First-principles data

Within DFT (LDA), CdVO3 in Cmcm is found to have a magnetization M of 0.19 μB/atom. In the lab, CdVO3 (Pnma) shows a net moment of 0.2 μB/atom (roughly, at 2 K, by SQUID magnetometry, on a polycrystal).
Within rSCAN, L12 TiCo3 (remark: doubtful) is found to have a heat of formation of -0.19 eV per atom.
Within HSE12s, Ag3TiF7 in R3m (-1% uniaxial strain parallel to [11-20]) is found to have a computed E_gap of 3.82 eV.
rhombohedral BaBiO3 in R-3 (+0.75% biaxial strain in the (11-20) plane) was studied in DFT-PBEsol (remark: doubtful: the cells may differ in a second way, such as a distortion that only some of them made, so their differences needn't come from the stated change; without LO-TO splitting), where its highest-frequency Γ mode without LO–TO splitting equals 477 1/cm. Experimentally, unstrained BaBiO3 (breathing-distorted perovskite, C2/m) has a highest zone-centre phonon of 565 cm⁻¹ (Raman scattering).
antiperovskite La3InO was studied in DFT-r2SCAN, where its theoretical density equals 6.925 g/cc, its average nearest-neighbor distance equals 2.752 Å, its cell length a equals 5.082 Å and its ⟨d⟩ from the In site to its 12 NNs equals 3.594 Å. Measurements on it find a = 5.19 Å (powder).
K2ZnCdSTe2 in Cm was studied in DFT-r2SCAN, where its cell length a equals 14.30 Å, its b lattice parameter equals 4.439 Å, its cell parameter along the c axis equals 8.236 Å, its theoretical density equals 4.066 g/cc, its average nearest-neighbor distance equals 2.696 Å and its interaxial angle β in the conventional cell equals 122.0 degrees.
Within r²SCAN+rVV10, Mo5S2Se6Te2 in P3m1 is found to have an atomic volume of 21.0 A^3/atom.
Within DFT-HSE06, Au2Se in P-3m1 is found to have a lowest Γ-point phonon frequency excluding acoustic modes (imaginary reported as negative) of 78.27 1/cm.
ScInAl2N4 in C2/m was studied in vdW-DF-cx, where its computed E_gap equals 1.91 eV.
SrMoAsO6 in P312 was studied in DFT-PBEsol, where its atomic volume equals 13.3 A^3/atom.
ordered Ge0.5Si0.5C in P-6m2 (+0.5% uniaxial strain parallel to [1-100]) was studied in rev-vdW-DF2 (remark: without LO-TO splitting), where its highest-frequency Γ mode without LO–TO splitting equals 905 1/cm.
La3AuS6 in P-1 (under biaxial strain of -3.6% in the (001) plane, other dimensions fixed) was studied in DFT-HSE06, where its computed minimum direct energy gap equals 1.914 eV, its strain-induced change in total energy equals 36.20 meV atom⁻¹ and its mean in-plane stress (negative in compression) equals -6.740 GPa.
Within SevenNet-0 (machine-learned potential), Hf2NbTiN4 in Pmm2 is found to have a heat of formation of -1.60 eV per atom.
MnTe in Cmc2_1 was studied in optB88-vdW+U, where its atomic volume equals 33.1 A^3/atom. As measured, MnTe (P63/mmc) has a volume of 24.89 Å³/atom (diffraction).
BaWF6 in Fm-3m was studied in DFT (LDA), where its atomic volume equals 21.9 A^3/atom.
wurtzite CdS in P63mc (-2% uniaxial strain along [0001]) was studied in DFT-r2SCAN, where its average lateral strain equals 0.661 %.
NaGaSiO4 in I-4 was studied in MACE-MPA-0 (machine-learned potential), where its B0 equals 51 GPa.
Ga2AlBP4 in R3m (under biaxial strain of -2.25% in the (11-20) plane, other dimensions fixed) was studied in AM05, where its computed E_gap equals 0.78 eV.
Within DFT-PBEsol, Cs4BeAs2 in R-3m is found to have an electron effective mass m* of 0.29 m_e.
HgZn4S3Te2 in Imm2 was studied in DFT-PBEsol, where its ΘD (elastic) equals 236.7 K.
YLu3B4 in Cm was studied in r²SCAN+D3(BJ), where its density of states within about 0.4 eV of the Fermi energy equals 0.551 states/eV per atom and its YB–LuB mixing energy (Cmcm endmembers as reference) equals 4.566 meV atom⁻¹.
Within PET-MAD-S 1.6 (machine-learned potential), Zr6Ga2P in P-62m is found to have a lowest Γ-point phonon frequency excluding acoustic modes (imaginary reported as negative) of 72.57 1/cm.
KNaSe6At2 in R3 was studied in PET-MAD-S 1.6 (machine-learned potential), where its elastic tensor component C44 equals 2.05 GPa, its VRH Poisson's ratio equals 0.419, its longitudinal sound velocity vl (polycrystalline) equals 1.557 km/s, its transverse elastic wave velocity in the polycrystal equals 0.581 km/s and its ΘD (elastic) equals 57.39 K.
Within DFT (LDA), Ag3Tl3Te4Se2 in C2/m (remark: doubtful: it includes the strain energy of another functional's geometry) is found to have an AgTlSe2–AgTlTe2 mixing energy (R-3m endmembers as reference) of 5.806 meV atom⁻¹.
Within DFT-PBEsol, AlN in P4_2/mnm is found to have a longitudinal sound velocity vl (polycrystalline) of 10.11 km/s, a transverse elastic wave velocity in the polycrystal of 5.561 km/s and a ΘD (elastic) of 832.0 K. In the lab, AlN (P63mc) shows a longitudinal speed of sound of 10.73 km/s (ceramic, sample density 3.254 g/cm3) and a transverse speed of sound of 6.4 km/s (from the single-crystal elastic constants). In the lab, AlN (hexagonal, P63mc) shows a Debye temperature of 950 K (from elastic constants, from polycrystalline elastic constants).
Ba3SrTaNbSe9 in P3m1 was studied in DFT-r2SCAN, where its hole conductivity effective mass (directional harmonic mean) equals 0.630 m_e.
Within MS-B86bl, TaNiGe in P6_3mc is found to have a heat of formation of -0.40 eV per atom.
Within GFN1-xTB (tight binding), In3Al3NP5 in P3m1 is found to have a lowest Γ-point phonon frequency excluding acoustic modes (imaginary reported as negative) of 29.81 1/cm.
Within DFT-PBEsol, TiPtGe in P-6m2 is found to have an atomic volume of 15.1 A^3/atom.
Within DFT-r2SCAN, Ca5B3O9F in Cm is found to have a cell length a of 8.122 Å, a b lattice parameter of 16.04 Å, a cell parameter along the c axis of 3.534 Å, a theoretical density of 2.906 g/cc, an average nearest-neighbor distance of 1.687 Å and an interaxial angle β in the conventional cell of 100.8 degrees. In experiments on it, a = 8.129, b = 16.051, c = 3.539 Å (diffraction structure determination, on the paper's own axes).
Within r²SCAN-L, ZrTiMo2N2 in Pm is found to have a density of states within about 0.2 eV of the Fermi energy of 0.576 states/eV per atom.
Within PET-OMat-S (machine-learned potential), HfZrTi2Ta4Ge4 in Amm2 is found to have an atomic volume of 18.0 A^3/atom.